formula; symmetry; experimental value; method; remark; theoretical energy gap [eV]
SrTaF7; P21/m, no. 11; -; GW (G₀W₀@r2SCAN); -; 10.1
HfZn2Ge2; Cmcm, no. 63; -; DFT-HSE06; -; 0.0
Ba4YIr3O12; C2/m, no. 12; -; DFT-HSE06; -; 1.2
CuPdP2O7; C2/c, no. 15; -; DFT-HSE06; -; 3.2
Ba2LaAg5O6; C2/m, no. 12; -; DFT-HSE06; -; 2.0
Mg4ZrN4; P-1, no. 2; -; GW (G₀W₀@r2SCAN); -; 2.6
B6P (boron subphosphide); R-3m, no. 166; band gap = 3.3 eV (300 K, indirect); GW (G₀W₀@r2SCAN); -; 3.4
Ba2GdUO6; Fm-3m; -; DFT-HSE06; -; 3.9
Zr5S4; I4/m; -; DFT-r2SCAN; -; 0.0
Tl2PuBr2Cl4; C2/m, no. 12; -; DFT-HSE06; -; 2.1
Cs3Pm3PuS8; R-3m, no. 166; -; r2SCAN+rVV10; 4f levels left out; 1.0
K3GaS3; P21/c, no. 14; -; r2SCAN+rVV10; -; 3.4
Ca5Al2Si3O14; C2/c, no. 15; -; DFT-HSE06; -; 6.6
V5WMo4; P4/mmm; -; DFT-r2SCAN; -; 0.0
Sr2NiMoO6 (strontium nickel molybdate); Fm-3m, no. 225; Sr2NiMoO6 (I4/m): band gap = 2.1 eV (nanostructure, optical absorption); DFT-HSE06; -; 3.6
Ce2HfSe5; Pnma, no. 62; -; DFT-HSE06; -; 1.3
Sr3AsN; P21/m, no. 11; -; r2SCAN+rVV10; -; 0.6
MnPtO4; P21/c; -; r2SCAN+U; -; 0.5
Ta3Mo2; I4/mmm, no. 139; -; DFT-r2SCAN; -; 0.0
AgZn2F6; P42/mnm, no. 136; -; DFT-HSE06; -; 2.5
Na3Ca3ReO8; R-3m, no. 166; -; DFT-HSE06; -; 2.8
Na3La5Cl18; P-6, no. 174; -; DFT-HSE06; -; 5.7
brianite (Na2CaMg(PO4)2); -; -; DFT-HSE06; -; 7.2
Ba2PtSe; R-3m, no. 166; -; DFT-HSE06; -; 2.0